Calculated properties

DD-r²SCANH with spin-orbit coupling gives Ti2SnO6 (space group Pbcn) a computed band gap of 4.64 eV.
HSE06+D3 predicts that SiAsSe3 (space group R-3) has a volume of 23.6 Å³/atom.
r²SCAN+rVV10 predicts that ZnCdHg2Se4 (space group I-42m) has a magnetic moment of 0.00 μB/atom.
optB86b-vdW predicts that ScCu2Li2Te4 (space group P-3m1) has a magnetic moment of 0.00 μB/atom.
r²SCAN gives Sn7TiMg8N16 (space group P1) a bulk modulus of 133 GPa.
G₀W₀@r²SCAN predicts that Rb2Te2 (space group Pbam) (start: r²SCAN) has a least direct gap by G0W0 from r2SCAN of 1.83 eV and an excess of the least direct gap over the band gap by G0W0 from r2SCAN of 0.09 eV.
r²SCAN+rVV10 predicts that Zn2SrSb2 (space group P-3m1) has a volume of 26.8 Å³/atom. Experimentally, it has a volume of 27.06 Å³/atom (diffraction).
r²SCAN predicts that LiErMgWN4 (space group Pc) has a largest coupling of a longitudinal thickness vibration of 35.7 %, a largest longitudinal piezoelectric strain coefficient of 94.8 pC/N, a largest longitudinal piezoelectric stress coefficient of 2.54 C/m², a largest transverse coefficient e31,f of a clamped film of 3.09 C/m², a largest longitudinal piezoelectric voltage coefficient of 247.7 mV m/N and a largest harvesting figure e31,f²/ε of 49.2 GPa.
r²SCANh gives Al5Mg3ScC6 (space group P31m) a computed band gap of 2.57 eV.
r²SCAN predicts that FeBe2Al4 (space group Cmmm) has a largest atomic moment of 0.34 μB, a magnetisation of 0.03 T, a size of the spin polarisation at Fermi level of 33 % and a lead of parallel spins over the best other order of 6.3 meV per magnetic atom.
HSE06 gives Rb2Hf3O6(O2) (space group P-1) a computed least direct gap of 5.59 eV, a density of 6.46 g/cm³ and an energy above competing phases of 82 meV/atom.
r²SCAN gives PtS-type platinum(II) oxide a volume of 13.0 Å³/atom. Experimentally, it has a volume of 12.34 Å³/atom (diffraction).
an independent-particle absorption spectrum with spin-orbit coupling (r²SCAN, with HSE06's shift) gives Zn10Si9As12P4Te4 (space group I-4) (gap: HSE06, wavelength: 800, thickness: 500) a computed height of the onset of absorption above the band gap with spin-orbit coupling of 0.29 eV, a refractive index at 800 nm with spin-orbit coupling of 3.40 and a birefringence at 800 nm with spin-orbit coupling of 0.022.
r²SCAN predicts that CuSc2PS2 (space group R3m) has a shear modulus of 48 GPa and a Young's modulus of 123 GPa.
HSE06 gives AuRa2P (space group Fm-3m) a computed least direct gap of 1.27 eV.
r²SCAN gives Sn2PtPdZr2 (space group P-4m2) a formation energy of -1.01 eV/atom.
Boltzmann equation in r²SCAN gives CuAlO2 (cuprous aluminate) (space group Pna2_1) a mean width of the phonons, as a share of their frequency, at 300 K by the Boltzmann equation in r2SCAN of 11.33 %.
HSE06 gives MgAgLuTe3 (space group P3m1) a computed least direct gap of 1.88 eV.
G₀W₀@r²SCAN predicts that Zr2Se5S (space group Pm) (start: r²SCAN) has a least direct gap by G0W0 from r2SCAN of 1.53 eV and an excess of the least direct gap over the band gap by G0W0 from r2SCAN of 0.04 eV.
HSE06, on the structure from r²SCAN, of the electrons alone, at long wavelengths gives GdBiFe2O6 (space group R3) a birefringence in HSE06 of 0.121 and a refractive index in HSE06 of 2.403.
r²SCAN predicts that PtCoW (space group Imm2) has a density of 17.53 g/cm³, an energy above competing phases of 95 meV/atom, a cohesive energy of 6.20 eV/atom and a states at Fermi level of 0.54 per eV per atom.
r²SCAN predicts that AlAsO4 (aluminum arsenate) (space group Cmmm) (temperature: 300) has a lattice thermal conductivity along c at 300 K by the Boltzmann equation in r2SCAN of 69.16 W/(m K).
r²SCAN gives Ni2GaAl (space group Fm-3m) a bulk modulus of 179 GPa.
r²SCAN+rVV10 gives TiZrTe4 (space group P2/m) a density of 6.18 g/cm³, an energy above competing phases of 15 meV/atom, a cohesive energy of 4.41 eV/atom and a states at Fermi level of 0.33 per eV per atom.
r²SCAN predicts that a Sc3SiS2(001) slab (space group Immm) has a surface energy of 0.75 J/m2.
rev-vdW-DF2 predicts that WMoTe2Se2 (space group P-6m2) has a volume of 22.9 Å³/atom.
Boltzmann equation in PET-MAD, on a structure that the potential relaxed and DFT didn't gives Sc2Y2Te3Se2S2 (space group P-1) (temperature: 300) a share of the lattice thermal conductivity that is tunnelling between modes at 300 K by the Boltzmann equation in a learned potential of 6.54 %, a share of the heat-carrying phonons' scattering that is by four-phonon collisions at 300 K by the Boltzmann equation in a learned potential of 7.1 %, a free path beyond which half of the heat is carried at 300 K by the Boltzmann equation in a learned potential of 14.0 nm, a lattice thermal conductivity along a at 300 K by the Boltzmann equation in a learned potential of 2.91 W/(m K), a lattice thermal conductivity along b at 300 K by the Boltzmann equation in a learned potential of 2.75 W/(m K) and a lattice thermal conductivity along c at 300 K by the Boltzmann equation in a learned potential of 1.14 W/(m K).
r²SCAN predicts that a CrB-type tantalum monoboride(001) slab has a surface energy of 3.61 J/m2.
r²SCAN predicts that a Ge3Si(116) slab (space group I-42d) (remark: may be polar) has a surface energy of 1.24 J/m2.
r²SCAN gives AlBeSiO3N (space group P2_1/m) a formation energy of -2.65 eV/atom.
a symmetry test for piezoelectricity gives LiVO3 (lithium metavanadate) (space group Pbcn) a largest coupling of a longitudinal thickness vibration of 0.0 %, a largest longitudinal piezoelectric strain coefficient of 0.0 pC/N, a size of the longitudinal piezoelectric coefficient d along c of 0.0 pC/N, a largest longitudinal piezoelectric stress coefficient of 0.00 C/m², a largest transverse coefficient e31,f of a clamped film of 0.00 C/m² and a largest longitudinal piezoelectric voltage coefficient of 0.0 mV m/N.
r²SCAN gives Co20TaHf2B6 (space group Fm-3m) a shear modulus of 112 GPa and a Young's modulus of 287 GPa.